According to GFN1-xTB (tight binding), rutile TiO2 (-1.2% uniaxial strain along [001]) has a computed E_g^dir of 1.517 eV. In experiments on unstrained TiO2 (rutile, P42/mnm), the smallest direct gap is 3.2 eV. At the DFT (LDA) level, cubic KTaO3 shows a computed E_g^dir of 2.740 eV. In experiments on KTaO3 (Pm-3m), the smallest direct gap is 4.15 eV (295 K, spectroscopic ellipsometry). At the DFT-PBE level, GaAlAs2 (space group P3m1, #156) (at 0.5 GPa) shows a computed E_g^dir of 0.808 eV. At the HSE06@PBE level, CdZnS2 (space group P3m1, #156) shows a computed E_g^dir of 2.434 eV. At the DFT-HSE06 level, zinc-blende GaP shows a computed E_g^dir of 2.693 eV. In experiments on it, the smallest direct gap is 2.76 eV (E0 transition). At the WC level, NaLiS2 (space group P63/mmc, #194) shows a computed E_g^dir of 0.853 eV. At the PBE+U level, Cu2InGaO4 (space group P-3m1, #164) (-2.4% biaxial strain in the (0001) plane) shows a computed E_g^dir of 1.450 eV. According to PBE0@PBE, Li2KInF6 (space group Fm-3m) has a computed E_g^dir of 7.466 eV.